crystal	symmetry	system	expt.	method	remark	result
Sr₃Ir₄Pb₁₃	Pm3̄n, cubic	-	-	r²SCAN	-	V/N 26.6 Å3/atom
Ni₆AlSn	P4/mmm, tetragonal	-	-	r2SCAN+DMFT at 600 K with a fixed double counting	-	spectral weight on magnetic ions normalised to the total at the poorer edge of the DMFT energy gap, assigned 0 if there is no gap or a broad band sets it 0.00 %
ThMnSi₂	Cmcm, orthorhombic	-	-	r²SCAN	-	theoretical band gap 0.00 eV
A15 Ti3Ir	Pm-3n	(221) surface	-	r²SCAN	-	surface energy σ 2.22 J/m²
HgCdSeS	Cc, monoclinic	-	-	r2SCAN+rVV10	-	shear modulus 14 GPa; Young modulus 39 GPa
NaSi	C2/c, monoclinic	-	-	r2SCAN+rVV10	-	ρ_calc 1.83 g/cm³; E_hull (compound itself excluded from the hull) -62 meV per atom; E_coh 3.04 eV atom⁻¹
Sr₄Bi₂O	I4mm, tetragonal	-	-	r2SCAN0	-	V/N 31.4 Å3/atom
Ti3ON	C2/m	-	-	r²SCAN	-	bulk modulus K 208 GPa
Mg₄TiN₄	P1̄, triclinic	-	-	r²SCAN	-	ρ_calc 3.13 g/cm³; E_hull (compound itself excluded from the hull) 34 meV per atom; E_coh 4.58 eV atom⁻¹
Ba₂MnTeO₆	Fm3̄m, cubic	-	-	r²SCAN	-	bulk modulus K 130 GPa
Gd₃Ni₇B₂	P6₃/mmc, hexagonal	(0001)-oriented surface	-	r²SCAN	-	surface energy σ 1.48 J/m²
Fe₂₁O₂₃	P1, triclinic	-	-	r2SCAN+U+rVV10	-	shear modulus 66 GPa; Young modulus 176 GPa
murdochite-type Mg₆MnO₈	-	-	-	r²SCAN	-	tensile strain at maximum stress 28 %; theoretical tensile strength σ_max in the cubic [001] direction 20.4 GPa
BiNi₄O₈	R3̄m, rhombohedral	(011̄5)-oriented surface	-	r²SCAN	-	surface energy σ 0.64 J/m²
Mg₁₄InBi	P6̄m2, hexagonal	(0001)-oriented surface	-	r²SCAN	-	surface energy σ 0.48 J/m²
Hf₅AgSb₃	P6₃/mcm, hexagonal	ISPIN = 1	-	r²SCAN	-	bulk modulus K 131 GPa
MoRhP	Pnma	-	-	r²SCAN	-	formation enthalpy -0.64 eV atom⁻¹
MoSi2-type Ti₂Zn	-	-	-	r²SCAN	-	V/N 16.1 Å3/atom
RhPt3	I4/mmm	(111) surface	-	r²SCAN	-	work function φ 5.26 eV
AlNbO₄	C2/m, monoclinic	-	-	derived from r2SCAN and from AFQMC on cohesion (with the RPA's size correction)	-	cohesive energy density from auxiliary-field quantum Monte Carlo 0.644 eV/Å³
Cs₂LiVO₄	Cmc2₁, orthorhombic	-	volume = 19.02 Å³/atom (diffraction)	r²SCAN	-	V/N 18.9 Å3/atom
Ba₃Si₄P₆	P2₁/m, monoclinic	-	-	r²SCAN	-	formation enthalpy -0.82 eV atom⁻¹
NiRh₄Si₂	R3̄m, rhombohedral	-	-	r²SCAN	-	formation enthalpy -0.62 eV atom⁻¹
CuC6H10O4N2·2H2O	P21	-	volume = 8.85 Å³/atom (296 K, diffraction)	r2SCAN+rVV10	-	V/N 8.1 Å3/atom
MnPdGe	P6̄2m, hexagonal	-	-	r²SCAN	-	ρ_calc 8.38 g/cm³; E_hull (compound itself excluded from the hull) -26 meV per atom; E_coh 4.14 eV atom⁻¹; N(EF) 0.41 per eV per atom
Gd₂Mo₃O₁₂	C2/c, monoclinic	-	-	r2SCAN+U	the magnetic order is undecided	net spin moment 0.82 μB per atom
AgPt₂Se₃	P3̄m1, trigonal	-	-	HSE	-	theoretical band gap 0.66 eV
Nd₃Bi₇	Immm, orthorhombic	(013)-oriented surface	-	r2SCAN+rVV10	-	surface energy σ 0.78 J/m²
SrLa₂Al₂O₇	Cmmm, orthorhombic	-	-	HSE	-	theoretical band gap 4.68 eV
tetragonal zircon BiVO4	I41/amd	-	-	r²SCAN	-	formation enthalpy -2.12 eV atom⁻¹
Sr₂Ga₂O₅	Ima2, orthorhombic	-	-	r²SCAN	-	theoretical band gap 2.38 eV
ZrVCl₆	P3̄1m, trigonal	wavelength: 589	-	HSE	-	refractive index n at 589 nm from the HSE06 band structure 2.00; birefringence at 589 nm from the HSE06 band structure 0.443